First-principles data

## zinc-blende boron nitride
rev-vdW-DF2 results
mean atomic volume: 5.9 Å³ per atom
observed: volume = 5.91 Å³/atom (diffraction)

## wurtzite indium arsenide in P63mc, no. 186
PBEsol results
mean atomic volume: 28.1 Å³ per atom
observed: InAs (F-43m): volume = 27.79 Å³/atom (diffraction)

## K2NiF4-type potassium tetrafluoromanganate(II)
PBEsol results
mean atomic volume: 16.3 Å³ per atom

## ordered Ga0.8In0.2As in R3m, no. 160
PBE results
mean atomic volume: 24.9 Å³ per atom

## WGeSi in I4mm, no. 107, at p = 12 GPa
r²SCAN results
mean atomic volume: 13.5 Å³ per atom

## NbMnSi in P-62m, no. 189
PET-OMat-S (machine-learned potential) results
mean atomic volume: 14.0 Å³ per atom
observed: volume = 14.07 Å³/atom (diffraction)

## TaMo3S8 in Imm2, no. 44, +3% biaxial strain parallel to (010)
r2SCAN+D3(BJ) results
mean atomic volume: 19.1 Å³ per atom

## KLiZnS2 in I-4m2, no. 119
PBEsol results
mean atomic volume: 20.0 Å³ per atom

## NbSn3Se8 in P-6m2, -1.2% uniaxial strain along [11-20]
PBE+D3(BJ) results
mean atomic volume: 23.2 Å³ per atom

## YPt2Ga2 in I4/mmm, no. 139, -3% biaxial strain parallel to (110)
PBE results
mean atomic volume: 18.6 Å³ per atom

## ordered SrHf0.5Ti0.5O3 in P4/mmm, no. 123
r²SCAN results
mean atomic volume: 13.0 Å³ per atom

## tantalum phosphide in Fm-3m, no. 225
PET-OMat-S (machine-learned potential) results
mean atomic volume: 16.2 Å³ per atom